Computed values

## AuCuSn2 in P3m1, +1% uniaxial strain along [0001]
PET-OMat-S (machine-learned potential) results
energy relative to the unstrained structure: 0.608 meV/atom
uniaxial stress (+ tensile, − compressive): 0.868 GPa

## beta′-NbRu
PBEsol results
atomic volume: 15.4 Å³/atom
measured: volume 15.88 Å³/atom (diffraction)

## tetragonal LaBiAl$_2$O$_6$ in P4$_2$/mcm
vdW-DF-cx results
atomic volume: 10.9 Å³/atom

## rhombohedral NaBiO$_3$ in R$\bar{3}$, in the unit cell of NaNbO$_3$
HSE06@PBE results
calculated E$_g$ (direct): 3.243 eV

## fcc Ag
PBEsol results
B$_0$: 119 GPa
measured: bulk modulus 103.6 GPa (single crystal, from (C11+2C12)/3, ultrasonic)

## L12 ScAl$_3$
r2SCAN results
atomic volume: 17.1 Å³/atom

## monoclinic Na$_2$ZnO$_2$ in P2$_1$/c
vdW-DF-cx results
atomic volume: 13.4 Å³/atom

## rhombohedral BaNiSe$_2$ in R$\bar{3}$m, (0001)-plane biaxial strain: -1%
optB88-vdW results
calculated energy gap: 0.46 eV

## antiperovskite Mn3GaC in Pm-3m, spins ferromagnetic
r2SCAN results
remark: doubtful: it includes the strain energy of another functional's geometry
ΔH$_f$: -0.04 eV atom⁻¹

## orthorhombic RuCo$_{11}$ in Pmm2
r2SCAN results
average DOS within approximately ±0.4 eV of the Fermi level: 0.888 states/eV per atom
electron spin polarization in an energy window around E$_F$: -60.15 %
max. atomic spin moment m$_s$: 1.969 μ_B

## wurtzite InN in P63mc
PBE results
atomic volume: 16.0 Å³/atom
measured: volume 15.39 Å³/atom (diffraction)

## orthorhombic Zr$_2$Mo$_2$InTe$_8$ in Imm2
PBE results
distance from molybdenum to the furthest atom in its first coordination sphere: 3.289 angstrom

## cubic BaSnN$_3$ in Pm$\bar{3}$m, at a pressure of 6 GPa
r2SCAN results
average DOS within approximately ±0.2 eV of the Fermi level: 1.040 states/eV per atom

## cubic Fe$_3$Si in Pm$\bar{3}$m
PBEsol results
elastic stiffness coefficient c$_{12}$: 192.2 GPa
elastic stiffness coefficient c$_{44}$: 124.9 GPa
max. atomic spin moment m$_s$: 2.034 μ_B
Poisson's ratio from the Hill-averaged bulk and shear moduli: 0.359
measured: Fe3Si (DO3 ordered, Fm-3m): ordered moment 1.35 μB (for Fe, polarized neutron diffraction)

## cubic LiOsGe$_2$O$_6$ in Fm$\bar{3}$m
MACE-MPA-0 (machine-learned potential) results
ΔH$_f$: -1.01 eV atom⁻¹

## orthorhombic WHfO$_4$ in Cmmm, (001)-plane biaxial strain: +2.4%
LDA results
calculated energy gap: 0.00 eV

## tetragonal Cu$_4$SbAs in P4mm
PET-MAD-S 1.6 (machine-learned potential) results
remark: without LO-TO splitting
maximum zone-center phonon frequency (no LO-TO splitting): 209 cm^-1

## tetragonal Sr$_2$TiNbO$_6$ in P4/mmm
WC results
atomic volume: 12.5 Å³/atom

## MoSSe, two-dimensional crystal, +4.8% in-plane biaxial strain
LDA results
calculated energy gap: 0.83 eV

## InAl3O6 in R3
HSE06 results
calculated energy gap: 5.22 eV

## orthorhombic ThMoB$_4$ in Cmmm
PBEsol results
atomic volume: 11.1 Å³/atom
measured: volume 11.35 Å³/atom (diffraction)

## orthorhombic NaLi$_3$Se$_2$ in Cmme
PBE results
remark: doubtful: it includes the strain energy of another functional's geometry
ΔH$_f$: -0.95 eV atom⁻¹

## Ge2Si3 in C2/m, -2.4% biaxial strain in the (001) plane
PBEsol results
remark: doubtful
energy relative to the unstrained structure: 12.77 meV/atom

## rock-salt NaH, under uniaxial strain of -1.2% in the [001] direction
PBEsol results
remark: without LO-TO splitting
maximum zone-center phonon frequency (no LO-TO splitting): 568 cm^-1
measured: unstrained NaH (Fm-3m): highest zone-centre phonon 500.3 cm⁻¹ (powder, zone-centre TO phonon)